γ-phosphorus(V) nitride by LDA → average volume per atom 9.1 A^3/atom [experiment: volume 9.25 Å³/atom (diffraction)]
alpha-quartz SiO2 [P3221], +1.5% uniaxial strain along [0001] by PBEsol → average volume per atom 13.1 A^3/atom [experiment: unstrained SiO2 (P3221): volume 12.56 Å³/atom (diffraction)]
La2Se2HI [Pmm2, no. 25], +1% biaxial strain in the (100) plane by PBEsol → average volume per atom 26.8 A^3/atom
Ta2CrN3 [P-62m, no. 189], at 6 GPa by LAK → average volume per atom 10.9 A^3/atom
RuRh [C2/m, no. 12], -0.8% biaxial strain in the (100) plane by PET-MAD-S 1.6 (machine-learned potential) → average volume per atom 13.4 A^3/atom
In2GaAlN4 [I-4, no. 82], +3% biaxial strain in the (001) plane by PBE+D3 → average volume per atom 13.6 A^3/atom
BaZn2As2 [Pnma], +3% uniaxial strain along [100] by PET-OMAD-S+D3(BJ) (machine-learned potential) → average volume per atom 21.8 A^3/atom [experiment: unstrained BaZn2As2 (Pnma): volume 23.19 Å³/atom (diffraction)]
Pb2ZrSnO6 [I4mm, no. 107] by PBEsol → average volume per atom 14.1 A^3/atom
InFe2GaO5 [C2/c, no. 15] by PBE+U → average volume per atom 12.7 A^3/atom
ZrMo2O8 [C2/c] by PET-OMat-S (machine-learned potential) → average volume per atom 13.5 A^3/atom [experiment: volume 13.00 Å³/atom (diffraction)]
In2GaAlSb4 [P3m1, no. 156], +1.2% biaxial strain in the (0001) plane by PBEsol → average volume per atom 32.3 A^3/atom
NbAg [Pm-3m, no. 221] by PBE → average volume per atom 18.1 A^3/atom
Hf2Ti5N7 [C2/m, no. 12], C2/m order with 48% unlike pairs by PET-OMat-S (machine-learned potential) → average volume per atom 10.3 A^3/atom
Ru2CoNi [Pmm2] by PBEsol → average volume per atom 12.0 A^3/atom
MgCdSSe [R3m], -2.4% uniaxial strain along [0001] by PBEsol → average volume per atom 25.1 A^3/atom
Ge6SSe2Te3 [C2, no. 5], -0.5% biaxial strain in the (001) plane by PBE → average volume per atom 25.3 A^3/atom